{"compound": "orthorhombic SnGe2Si", "space_group": "#29", "method": "r²SCAN", "volume per atom [Å^3/atom]": 24.6}
{"compound": "orthorhombic VMnSiO4", "space_group": "#62", "method": "r2SCAN+U", "volume per atom [Å^3/atom]": 11.3}
{"compound": "MnN", "space_group": "P63/mmc", "method": "r2SCAN+rVV10", "volume per atom [Å^3/atom]": 9.2}
{"compound": "RbLi5Ca3B21F6", "space_group": "P4/mmm", "method": "r2SCAN+rVV10", "volume per atom [Å^3/atom]": 10.0}
{"compound": "orthorhombic SnFeNiMgSe4", "space_group": "#59", "method": "r2SCAN+rVV10", "volume per atom [Å^3/atom]": 21.6}
{"compound": "tetragonal CuNiFe2Y2Er2C4", "space_group": "#115", "method": "r²SCAN", "volume per atom [Å^3/atom]": 15.3}
{"compound": "Ni2AlZr2N5", "space_group": "Pm", "method": "r²SCAN", "volume per atom [Å^3/atom]": 13.2}
{"compound": "orthorhombic MnRuCu3As (manganese ruthenium copper arsenide)", "space_group": "#63", "method": "r²SCAN", "volume per atom [Å^3/atom]": 13.6}
{"compound": "trigonal BiNbO4 (bismuth niobium oxide)", "space_group": "#143", "method": "r²SCAN", "volume per atom [Å^3/atom]": 21.0, "expt.": "BiNbO4 (P-1): volume 13.55 Å³/atom (diffraction)"}
{"compound": "orthorhombic Mn2VS4 (manganese vanadium sulfide)", "space_group": "#65", "method": "r2SCAN+rVV10", "volume per atom [Å^3/atom]": 17.6}
{"compound": "triclinic BaV6O16 (barium vanadium oxide)", "space_group": "#2", "method": "r2SCAN+U", "volume per atom [Å^3/atom]": 15.5}
{"compound": "Cu2ZnMn(AsO4)2", "space_group": "C2/m", "method": "r2SCAN+U", "volume per atom [Å^3/atom]": 11.4}